Hf2 Si4 Ta1 V1 (space group Pmm2) was studied in MACE-MPA-0 (machine-learned potential) (remark: without LO-TO splitting), where its ω_max(Γ) equals 378 cm^-1.
Within r2SCAN, Co1 K1 O2 (space group P63/mmc) (remark: without LO-TO splitting) is found to have an ω_max(Γ) of 619 cm^-1.
Within HSE06, La1 Pb2 Ru2 Sr1 (space group P4mm) (remark: without LO-TO splitting) is found to have an ω_max(Γ) of 185 cm^-1.
BaPd2O4 (space group P21/m) was studied in MACE-MPA-0 (machine-learned potential) (remark: without LO-TO splitting), where its ω_max(Γ) equals 678 cm^-1.
Within MACE-MPA-0 (machine-learned potential), Ba2 Ca4 O8 Ti1 (space group I4/mmm) (remark: without LO-TO splitting) is found to have an ω_max(Γ) of 559 cm^-1.
C8H6S2 (space group P21/c) was studied in HSE06+D3(BJ) (remark: without LO-TO splitting), where its ω_max(Γ) equals 3267 cm^-1.
rorisite (CaFCl) (space group P4/nmm) (+2.4% biaxial strain in the (001) plane, other dimensions held) was studied in HSE06 (remark: without LO-TO splitting), where its ω_max(Γ) equals 324 cm^-1.
CsMg2Pb2As3 (space group Pmmm) was studied in PET-MAD-S 1.6 (machine-learned potential) (remark: without LO-TO splitting), where its ω_max(Γ) equals 259 cm^-1.
Within PBEsol, S1 Si1 Zr1 (space group P4/nmm) ((110) plane strained biaxially by -3%) (remark: without LO-TO splitting) is found to have an ω_max(Γ) of 442 cm^-1. Experimentally, unstrained S1 Si1 Zr1 (tetragonal PbFCl-type, P4/nmm) has a highest zone-centre phonon of 347 cm⁻¹ (single crystal, 300 K, Raman spectroscopy).
N4 Ta1 Zr4 (space group I4/m) was studied in PET-OMat-S (machine-learned potential) (remark: without LO-TO splitting), where its ω_max(Γ) equals 553 cm^-1.
Within r2SCAN, InAlSb2 (space group R3m) (-1% biaxial strain in the (0001) plane) (remark: without LO-TO splitting) is found to have an ω_max(Γ) of 314 cm^-1.
HfCrIr6 (space group P4/mmm) was studied in PBEsol (remark: without LO-TO splitting), where its ω_max(Γ) equals 208 cm^-1.
Within r2SCAN, S (space group P3121) (remark: without LO-TO splitting) is found to have an ω_max(Γ) of 493 cm^-1. Experimentally, S (Fddd) has a highest zone-centre phonon of 476.8 cm⁻¹ (vibrational spectroscopy below 20 K).
C3H6N8 (space group P-1) was studied in PET-OMAD-S+D3(BJ) (machine-learned potential) (remark: without LO-TO splitting), where its ω_max(Γ) equals 3369 cm^-1.
Within PET-OMat-S (machine-learned potential), ZnPd2In (space group P4/mmm) (remark: without LO-TO splitting) is found to have an ω_max(Γ) of 172 cm^-1.
Ag2 B1 (space group P63/mmc) was studied in PBEsol (remark: without LO-TO splitting), where its ω_max(Γ) equals 458 cm^-1.